compound, symmetry, system, theory, remark, computed smallest direct gap [eV], measured
Sn₄CdSe₅, "I4/m, No. 87", -, DFT (r2SCAN), doubtful: the gap is so narrow that the bands may be crossed or inverted, 0.417, -
NaIn₂GaBr₄, "P2/m, No. 10", at the lattice parameters of NaIn₂GaI₄, SCAN, -, 2.320, -
ordered In₀.₂₅Ga₀.₂₅Al₀.₅P, "Amm2, No. 38", -, DFT (PBEsol), -, 1.293, -
CuGaSe₂, "P4₂/m, No. 84", -, hybrid DFT (HSE06), -, 3.390, "CuGaSe2 (chalcopyrite, I-42d): band gap = 1.68 eV"
ZnSe, P3m1, +3% biaxial strain in the (0001) plane, DFT (r2SCAN), -, 1.604, unstrained ZnSe (F-43m): band gap = 2.8 eV (0 K)
LaBr2I, R-3m, -, DD-RSH-CAM, -, 4.074, -
Cu₂GaBTe₄, "I4̄, No. 82", +1% uniaxial deformation along [100], rev-vdW-DF2, -, 0.492, -
alpha-BeO, -, +1% uniaxial deformation along [11̄00], GW (G0W0 from HSE06), -, 11.13, unstrained BeO (P63mc): band gap = 10.4 eV
Hf2TiRu3Fe3Ge3, Imm2, -, hybrid DFT (HSE06), -, 1.362, -
NaCd₂AlSe₄, "I4̄, No. 82", pressure: 2 GPa, MS1, -, 2.052, -
Cs3ClBr2, P-3m1, -, DD-r2SCANH, -, 7.458, -
SO₂, "Ama2, No. 40", -, HSE12, -, 6.902, -
CaMgBiBr, "R3̄m, No. 166", -, HISS+SOC, -, 1.669, -
PbGeSTe, Cm, -, r2SCAN0, -, 1.477, -
KAgCdS₂, "P2/c, No. 13", -, DFT (r2SCAN), -, 2.765, "KAgCdS2 (alloy, P-3m1): band gap = 1.92 eV (diffuse reflectance)"
Ba4SbCl5, Immm, -, DD-PBE0, -, 2.741, -